HfO₂ (hafnia) (Pca2₁, orthorhombic), -0.75% biaxial strain in the (001) plane | DFT (PBEsol) | V/N 11 A^3/atom [observed: unstrained HfO2 (P21/c): volume 11.53 Å³/atom (diffraction)]
cubic aluminum nitride (F4̄3m, cubic) | HSE06+D3(BJ) | calculated band gap 4.6 eV [observed: band gap 5.34 eV (zincblende)]
Hg6SSe2Te3 (P3m1) | DFT (PBEsol) | mass density 7.887 g cm⁻³ | mean distance to the closest neighbouring atom 2.673 Å | a-axis length 4.450 Å | average distance from the Hg site to its 4 nearest neighbors 2.728 Å
fluorite-type strontium fluoride, +0.5% biaxial strain in the (001) plane | DFT (PBEsol) | calculated minimum direct band gap 6.692 eV
Sn₄Ge₂SeTe₅ (P3m1, trigonal), +3% biaxial strain in the (0001) plane | hybrid DFT (HSE06) | calculated band gap 0.5 eV
ordered Zr₀.₅Hf₀.₅N (P6̄m2, hexagonal) | DFT (PBEsol) | DOS near EF (about ±0.2 eV) 0.268 states/eV per atom
RuPtPdNi (Pmmm, orthorhombic) | DFT (PBEsol) | ΔEf 0.1 eV per atom
Sn₅SiGe₆ (P31m, trigonal), -1% biaxial strain in the (0001) plane | GFN1-xTB (tight binding) | elastic strain energy 1.874 meV/atom | mean biaxial stress (tension positive) -1.089 GPa
CdCu2O3 (I-4m2) | DFT (PBE) | DOS near EF (about ±0.2 eV) 0.424 states/eV per atom | spin polarization near the Fermi level -41.15 % | maximum local spin moment 0.574 μB
WTiO4 (Cmmm) | DFT (r2SCAN) | a-axis length 6.620 Å | b 6.854 Å | c-axis length 2.855 Å | mass density 7.582 g cm⁻³ | mean distance to the closest neighbouring atom 1.970 Å | smallest first-neighbour distance of oxygen 1.952 Å
ordered Ba₀.₅Sr₀.₅NbO₃ (Fm3̄m, cubic), on the lattice of BaSrTi2O6 | DFT (PBEsol) | DOS near EF (about ±0.2 eV) 0.229 states/eV per atom
InAlSb2 (P3m1) | DFT (PBEsol) | single-crystal elastic constant C33 90.89 GPa | single-crystal elastic constant C44 21.61 GPa | νH 0.282 | empirical-model Hv 3.712 GPa | isotropic aggregate VP 4.016 km/s | transverse sound velocity vt of the polycrystalline aggregate 2.214 km/s